DFT results

compound  space group  system  measured  theory  remark  average volume per atom [Å^3/atom]
C1 Ge2 Nb1 Pb2  I-4m2  -  -  GAM  -  25.0
Ag6InSb  P-6m2  -  -  PET-OMat-S (machine-learned potential)  -  19.5
Ca2 Ge3 O10 Si1  P-1  -  -  MACE-MPA-0+D3(BJ) (machine-learned potential)  -  11.2
MnP-type NiSi  -  -1% biaxial strain parallel to (100)  unstrained NiSi (Pnma): volume 12.15 Å³/atom (diffraction)  LDA  -  11.5
ScLa2Y  P4/mmm  -  -  HSEsol  -  32.7
Nb2 Ta3 V1  R-3m  -  -  GGA-PBEsol  -  17.5
Al4 Ga1 N5  I-4  external pressure of 2.5 GPa  -  PET-MAD-S 1.6 (machine-learned potential)  -  10.5
Hf3 N4 Ti1  Cmmm  -  -  HSE  -  11.1
B2 Ga1 N2 P1  I-4m2  +1.2% biaxial strain parallel to (001)  -  PET-OMat-S (machine-learned potential)  -  9.9
Ga1 S6 Sb2 Sc1  Pm  -  -  r²SCAN  doubtful: it relaxed to a cell whose proportions differ from the given one's by over 8%  26.1
C5 Sn3  P-43m  -  -  r²SCAN  -  13.0
C1 Ga1 Ta2  R-3m  -  -  PET-MAD-S 1.6 (machine-learned potential)  -  14.2
Pb3 S4 Se2 Sn3  P3m1  +1% uniaxial deformation along [0001]  -  PET-OMat-S (machine-learned potential)  -  27.1
Cd3 S1 Te4 Zn2  Imm2  -  -  r²SCAN  -  30.4
Y2ZnIn  P4/mmm  -  -  SevenNet-l3i5 (machine-learned potential)  -  25.0
Bi3 Sb1 Ti4 Zr4  Amm2  -  -  PET-OMat-S (machine-learned potential)  -  22.4